Computed values

HISS predicts that Ag1 Ge1 Si2 Sr2 (Fmmm, #69) has a DOS near EF (about ±0.4 eV) of 0.127 states/eV per atom. PET-OMat-S (machine-learned potential) gives a neutral vacancy on the nitrogen sublattice (site 4 of 4) in In1 N3 Sc2 (Pmmm, #47) (relative to the pure elements, supercell of 48 atoms) an E_form of 3.79 eV. r2SCAN meta-GGA gives the (100) surface of Ag1 In1 Ti1 (C2/m, #12) (film thickness 14.3 Å) a ⟨dNN⟩ of 2.856 Å, a z_max − z_min of the slab's atomic positions of 12.33 Å and a minimum atomic pair distance r_min of 2.790 Å. DFT (PBEsol) predicts that a titanium-for-vanadium substitution in Fe2 Nb1 V1 (P4/mmm, #123) (1 in every 8 substituted) (remark: doubtful: it relaxed to a cell whose proportions differ from the given one's by over 8%) has a DOS near EF (about ±0.4 eV) of 0.951 states/eV per atom, a spin polarisation near the Fermi level of -5.10 %, a net spin magnetisation per cell of 4.131 Bohr magnetons and a largest on-site spin moment of 0.309 Bohr magnetons. vdW-DF-cx gives a bismuth-for-titanium substitution in Ag4 Te4 Ti1 (I-42m, #121) (1 in every 4 substituted) (remark: doubtful: it includes the strain energy of another functional's geometry) a ΔE_sub of 2.81 eV. DFT (PBEsol) gives the (110) surface of Mo2 Ti1 (I4/mmm, #139) (film thickness 6.6 Å) a surface energy σ of 2.81 J/m^2. r2SCAN meta-GGA predicts that Cr6 La1 S8 (R-3, #148) has a DOS near EF (about ±0.4 eV) of 0.500 states/eV per atom. r2SCAN+rVV10 gives MgZr2N (R3m) a V/N of 18.0 Å3/atom. BEEF-vdW gives Ag4 Pt4 Sc3 Y1 (Cm, #8) (remark: doubtful: it includes the strain energy of another functional's geometry) a ΔHf of -0.74 eV atom⁻¹. PET-MAD-S 1.6 (machine-learned potential) predicts that Al2 Ga1 Hf3 Pd1 Rh2 (Amm2, #38) has a softest optical mode frequency at q = 0 (negative if unstable) of 97.37 1/cm. DFT (PBEsol) gives the (100) surface of Sc1 Sn1 Sr1 (P4/nmm, #129) (film thickness 7.2 Å) a DOS near EF (about ±0.2 eV) of 1.493 states/eV per atom. optB88-vdW predicts that the (001) surface of As1 Bi1 Sr1 (Cmcm, #63) (film thickness 10.8 Å) (remark: doubtful) has a DOS near EF (about ±0.2 eV) of 0.606 states/eV per atom. MACE-MPA-0 (machine-learned potential) predicts that Zr3Pt2PdAlIn2 (Amm2) has an arithmetic mean of the Voigt and Reuss shear moduli of 43.90 GPa, an E_VRH of 117.6 GPa, a highest zone-center phonon frequency of the computed cell of 296.6 1/cm, a Poisson's ratio from the Hill-averaged bulk and shear moduli of 0.340, a longitudinal wave velocity of the polycrystalline aggregate of 4.279 km/s and a polycrystalline shear wave velocity of 2.108 km/s. r2SCAN meta-GGA predicts that the (11-20) surface of Ag1 In1 Se1 Te1 (R3m, #160) (film thickness 6.7 Å) has a ⟨dNN⟩ of 2.658 Å, a z_max − z_min of the slab's atomic positions of 5.458 Å and a minimum atomic pair distance r_min of 2.570 Å. DFT (PBEsol) predicts that Ba2 Ga4 Pt1 Zn3 (P-4m2, #115) has a DOS near EF (about ±0.4 eV) of 0.506 states/eV per atom. SevenNet-l3i5 (machine-learned potential) gives a neutral vacancy on the platinum sublattice (site 2 of 2) in Mo1 Pt3 (I4/mmm, #139) (Pt-rich case, periodic cell with 36 atoms) an E_form of 1.61 eV. SCAN+rVV10 predicts that a sheet of Au2SbF8 (C2/m) (2 layers) has a DOS near EF (about ±0.2 eV) of 0.048 states/eV per atom. HSE06 hybrid DFT predicts that delafossite CuGaO2 (R-3m, #166) has a calculated widest band gap in the vicinity of the Fermi level of 2.406 eV and a calculated electronic gap between occupied and empty levels of 2.406 eV. Measurements on CuGaO2 (R-3m) find a band gap of 2.55 eV (powder, optical absorption). r2SCAN meta-GGA predicts that a vanadium-for-chromium substitution in Ag2 Cr2 O7 (C2/m, #12) (1 in every 6 substituted) (remark: doubtful) has a net spin magnetisation per cell of 0.994 Bohr magnetons. HSE06 hybrid DFT gives W substituting for Pt in PtMn (P4/mmm) (1 in 16) (remark: doubtful: the run may have ended in a false, metastable or unconverged electronic or spin state) a DOS near EF (about ±0.4 eV) of 0.338 states/eV per atom and a largest on-site spin moment of 4.231 Bohr magnetons. HSE06 hybrid DFT predicts that a tin-for-yttrium substitution in YAlO3 perovskite (1 in every 8 substituted) has a calculated widest band gap in the vicinity of the Fermi level of 3.088 eV, a calculated electronic gap between occupied and empty levels of 1.205 eV, a net spin magnetisation per cell of 1 Bohr magnetons and a largest on-site spin moment of 0.248 Bohr magnetons. SevenNet-l3i5 (machine-learned potential) gives a neutral vacancy on the silver sublattice in Ag1 Pd3 Zn1 (C2/m, #12) (relative to the pure elements, supercell of 30 atoms) an E_form of 1.38 eV. DFT (PBEsol) gives neutral gallium on the manganese site in Ga2 Mn1 Ta1 (P4/mmm, #123) (relative to the pure elements, supercell of 32 atoms) an E_form of -0.08 eV. HSE06 hybrid DFT predicts that a rhodium-for-iron substitution (next to 8 Fe) in D03 Fe3Si (1 in every 24 substituted) has a DOS near EF (about ±0.4 eV) of 0.361 states/eV per atom, a spin polarisation near the Fermi level of -42.53 %, a net spin magnetisation per cell of 62.7 Bohr magnetons and a largest on-site spin moment of 3.149 Bohr magnetons. DFT (PBEsol) predicts that the (10-10) surface of C1 Hf4 N3 (P-3m1, #164) (film thickness 13.6 Å) has a DOS near EF (about ±0.2 eV) of 0.313 states/eV per atom. HSE06 hybrid DFT gives Mo13 Ta3 (Pm-3m, #221) (remark: doubtful) a DOS near EF (about ±0.4 eV) of 0.357 states/eV per atom. DFT (PBEsol) gives NbPd7 (I4/mmm) (remark: without LO-TO splitting) a highest phonon wavenumber at q = 0 (without LO–TO splitting) of 230 1/cm. HSEsol gives Ta2Ge (Pnma) a calculated bandgap energy of 0.00 eV. In experiments on Ta2Ge (phase not stated), the band gap is 0 eV (a metal, no gap). DFT (PBEsol) predicts that Mg3Rh2Zn4 (C2/m) has a softest optical mode frequency at q = 0 (negative if unstable) of 89.68 1/cm. DFT (PBEsol) gives Sb substituting for Si (5-fold site) in CaCu4Si3 (P4/mmm) (1 in 12) a DOS near EF (about ±0.4 eV) of 0.343 states/eV per atom. HISS gives the (11-20) surface of P4 Sn3 (R-3m, #166) (film thickness 8.2 Å) (remark: doubtful: it includes the strain energy of another functional's geometry) a surface energy σ of 0.48 J/m^2. HSE06 hybrid DFT gives a neutral vacancy on the yttrium sublattice in Ba1 Co4 P4 Y1 (P4/mmm, #123) (relative to the pure elements, supercell of 40 atoms) (remark: doubtful: it includes the strain energy of another functional's geometry) an E_form of 1.77 eV.